Simulation summary

| compound | symmetry | system | expt. | functional | remark | result |
|---|---|---|---|---|---|---|
| Li | - | (0001)-oriented film, ≈10-Å-thick layer | - | r2SCAN | - | vacuum work function 3.36 eV |
| CdPd5Se | P4/mmm, #123 | - | a = 4.006, c = 7.005 Å (powder XRD) | PBE | - | length of lattice vector a 4.067 Å; lattice parameter c 7.128 Å |
| ReRh | - | (110)-oriented film, thickness ≈ 10 Å, indexed as {100} in the underlying cubic cell, Pt substituted for the outermost Rh | - | PBE | - | vacuum work function 5.07 eV |
| GaInN3Y | Cc, #9 | - | - | HSE06@PBE | - | calculated energy gap 2.62 eV |
| (010)-oriented CGeSi4 surface | Cm, #8 | film thickness 7.2 Å | - | LDA | doubtful: it includes the strain energy of another functional's geometry | γ_surf 1.39 J/m^2 |
| ordered GaAs0.75P0.25 | P-43m, #215 | - | - | PET-MAD-S 1.6 (machine-learned potential) | - | heat of formation -0.46 eV per atom |
| AlAsGaN | R3m, #160 | - | - | r2SCAN | - | DOS within ~0.4 eV of E_F 0.128 states/eV per atom |
| CdI2-type HfS2 | - | N_S, +1.6% (0001) epitaxial strain, dopant fraction 1/18 | - | PBE+D3(BJ) | - | length of lattice vector a 3.656 Å; lattice parameter c 5.609 Å; average distance from the impurity site to the 3 nearest atoms 2.050 Å; lattice volume change on a per-atom basis -2.006 % |
| CHf4N2 | I-4m2, #119 | neutral V_Hf (5-fold site), supercell size: 35 atoms | - | r2SCAN | - | mean outward NN displacement Δr around the defect 0.108 Å; maximum host-atom displacement 0.151 Å |
| Al2InN4Sc | P2/m, #10 | neutral In_Al (site 1 of 2), 32-atom supercell, referenced to the pure elements | - | PET-OMAD-S (machine-learned potential) | - | defect formation enthalpy ΔH_f 3.80 eV |
| ordered ZnTe0.5Se0.5 | P-4m2, #115 | neutral Zn_Te, supercell size: 32 atoms | undoped ZnTe0.5Se0.5 (alloy, F-43m): band gap 2.3 eV | PBE+D3(BJ) | - | calculated max. energy gap near E_F 1.041 eV; calculated electronic gap between occupied and empty levels 1.041 eV |
| Be2CdSe3TeZn | Cm, #8 | - | - | PBEsol | - | heat of formation -0.59 eV per atom |
| (110)-oriented zinc-blende AlAs surface | F-43m, #216 | film thickness 10.1 Å | bulk AlAs (F-43m): band gap 2.16 eV (approximate) | HSEsol | - | calculated energy gap 1.40 eV |
| (11-20)-oriented C2SiTi surface | P6_3mc, #186 | film thickness 8.0 Å | - | HSE06 | - | calculated energy gap 1.65 eV |
| ordered Ga0.5Al0.5P | P-4m2, #115 | neutral V_Ga, supercell size: 32 atoms | - | PBE | doubtful: the moment doesn't fit the electron count, so bands are partly filled on this k-mesh | net spin magnetisation per cell 1.889 μ_B; largest single-site spin moment (m_max) 0.169 μ_B |
| Ta2Mo8Ge3Si3 | C2 | - | - | r2SCAN+rVV10 | - | calculated energy gap 0.00 eV |
| MoSSe | Cm, #8 | 2D sheet, 1 layer thick | - | rSCAN | doubtful | EA 4.06 eV |
| (11-20)-oriented OTe2Y2 surface | P-6m2, #187 | film thickness 4.0 Å | - | HSE06@PBE | - | EA 2.99 eV |
| 3R-NbS2 | - | 2D sheet, 2-layer-thick film | - | r2SCAN+D3(BJ) | - | energy of cleavage 0.46 J/m^2 |
| Ga2In2SSe3 | - | 2D sheet | - | PBEsol | - | mixing enthalpy ΔH_mix with respect to InGaS2 and InGaSe2 in the same 2D structure 9.825 meV atom⁻¹ |
| 1T-Se2Ti | - | 2D sheet, 5-layer-thick film | - | rev-vdW-DF2 | - | vacuum work function 5.54 eV |
| CdGeMgO6Sn | R3, #146 | - | - | PBE+D3(BJ) | - | calculated energy gap 1.48 eV |
| B2InN3 | Cmc2_1, #36 | Ge_B (site 2 of 2), 1 out of 16 | - | PBEsol | - | calculated max. energy gap near E_F 0.474 eV; calculated electronic gap between occupied and empty levels 0.000 eV |
| (11-20)-oriented AsGaInP surface | P3m1, #156 | film thickness 8.3 Å | - | PBE0@PBE | - | E_vac − E_VBM 5.98 eV |